{"formula": "Sc₂Zr₃Ti₃P₄", "sg": "Pmm2, #25", "case": "1/1 superlattice", "xc": "DFT-PBEsol", "cell volume per atom [Å³ per atom]": 17}
{"formula": "CaCuAuSn2", "sg": "P2/c", "case": "2 + 2 superlattice", "xc": "r²SCAN+D3(BJ)", "cell volume per atom [Å³ per atom]": 22}
{"formula": "Nb₂Te₂Se", "sg": "C2/m, #12", "xc": "DFT-PBEsol", "cell volume per atom [Å³ per atom]": 22}
{"formula": "Ta₄MoWFe₂", "sg": "P4/mmm, #123", "case": "2/2 superlattice", "xc": "DFT (r2SCAN)", "remark": "doubtful", "cell volume per atom [Å³ per atom]": 16}
{"formula": "TlKCdO₂", "sg": "I4mm, #107", "xc": "hybrid DFT (HSE06)", "cell volume per atom [Å³ per atom]": 22}
{"formula": "NbAlCo₄", "sg": "Pmma, #51", "case": "2/2 superlattice", "xc": "DFT-PBEsol", "cell volume per atom [Å³ per atom]": 12}
{"formula": "WC-type tantalum nitride", "xc": "TPSS", "cell volume per atom [Å³ per atom]": 11, "experiment": "volume 10.78 Å³/atom (diffraction)"}
{"formula": "MoAl₅", "sg": "P6₃22, #182", "xc": "EAM (force field)", "cell volume per atom [Å³ per atom]": 17, "experiment": "volume 15.43 Å³/atom (diffraction)"}
{"formula": "Ca₂SiGeO₆", "sg": "R3̄m, #166", "case": "2/2 superlattice", "xc": "rigid-ion Morse (force field)", "cell volume per atom [Å³ per atom]": 10}
{"formula": "Mg2YAg", "sg": "F-43m", "xc": "DFT-PBEsol", "cell volume per atom [Å³ per atom]": 22}
{"formula": "MnFeNi₄Si₂", "sg": "P4/mmm, #123", "xc": "MACE-MPA-0 (machine-learned potential)", "cell volume per atom [Å³ per atom]": 11}
{"formula": "wurtzite mercury telluride", "xc": "PET-OMat-S+D3(BJ) (machine-learned potential)", "cell volume per atom [Å³ per atom]": 35, "experiment": "HgTe (F-43m): volume 34.01 Å³/atom (diffraction)"}
{"formula": "PdAu", "sg": "Fd3̄m, #227", "case": "2/2 superlattice", "xc": "DFT (r2SCAN)", "cell volume per atom [Å³ per atom]": 16}
{"formula": "Zr₆Ga₂CN", "sg": "Amm2, #38", "case": "2/2 superlattice", "xc": "DFT (r2SCAN)", "cell volume per atom [Å³ per atom]": 17}
{"formula": "Rb2Zn2AsP", "sg": "P-6m2", "case": "1 + 1 superlattice", "xc": "HSEsol", "cell volume per atom [Å³ per atom]": 27}
{"formula": "Ca₄AgAuO₆", "sg": "C2/m, #12", "case": "2/2 superlattice", "xc": "SevenNet-l3i5 (machine-learned potential)", "cell volume per atom [Å³ per atom]": 14}